* Re2Co3Zn (P-3m1): DFT-PBEsol (remark: doubtful: this method may have relaxed the cell to another structure than the given one) net spin moment 0.40 Bohr magnetons per atom
* antimony pentachloride (P63/mmc), pressurized to 1 GPa: HSE06+D3 average volume per atom 29.8 Å^3/atom [experimental value: SbCl5 (P63/mmc) at ambient pressure: volume 32.43 Å³/atom (diffraction)]
* Ga2AuAgSe4 (Ama2): optPBE-vdW (remark: doubtful: it includes the strain energy of another functional's geometry) ΔE_f -0.30 eV atom⁻¹
* GaIn3As2Sb2 (Pmm2): GAM average volume per atom 33.0 Å^3/atom
* InCuSbO4 (Imma): DFT-PBEsol (remark: without LO-TO splitting) top zone-centre optical mode 453 cm⁻¹
* B19 WIr (Pmma): DFT-PBEsol calculated bandgap energy 0.00 eV
* LuSeO3F (P-1): PBE0 calculated E_g^dir 6.550 eV
* VNbLi2S4 (P-6m2): SevenNet-0 (machine-learned potential) wavenumber of the lowest-lying optical phonon at the Brillouin zone centre (negative if imaginary) 44.96 cm⁻¹